First-principles data

Calculations on α-V2O5 (space group Pmmn) with r²SCAN+U+rVV10 yield a calculated bandgap of 2.16 eV. In experiments on it, the optical gap is 2.3 eV (orthorhombic layered (Pmmn), single crystal, 300 K, transmission EELS).
Calculations on MgRb2Cl4 (space group I4/mmm) (start: HSE06) with G₀W₀@HSE06 with spin-orbit coupling yield a calculated bandgap of 8.30 eV.
With HSE, we obtain for Sr2Mn2O4Se (space group Pnma) a volume per atom of 17.1 Å^3/atom.
With r²SCAN, we obtain for NaY11Zr3TcO24 (space group P1) a ΔHf of -3.55 eV/atom.
Calculations on the (110) surface of NbMoC (space group P4/nmm) (slab: large) with RPBE yield a RPBE adsorption energy of H of -0.83 eV, a RPBE adsorption energy of S of -2.87 eV and a RPBE adsorption energy of H relative to that of S of 2.04 eV.
Calculations on CaYMnNbO6 (space group Pc) with r²SCAN yield a bulk modulus of 155 GPa.
Calculations on the (001) surface of Ta3W4C3 (space group I4/mmm) with RPBE yield a DFT-RPBE adsorption energy Ead of molecularly adsorbed H2 of -0.10 eV.
With G₀W₀@r²SCAN, we obtain for La2HfTe4Se (space group Pnma) (start: r²SCAN) a smallest direct energy gap from single-shot GW with r²SCAN orbitals and eigenvalues of 1.33 eV and a difference between the direct and fundamental band gaps (G0W0 from r2SCAN) of 0.00 eV.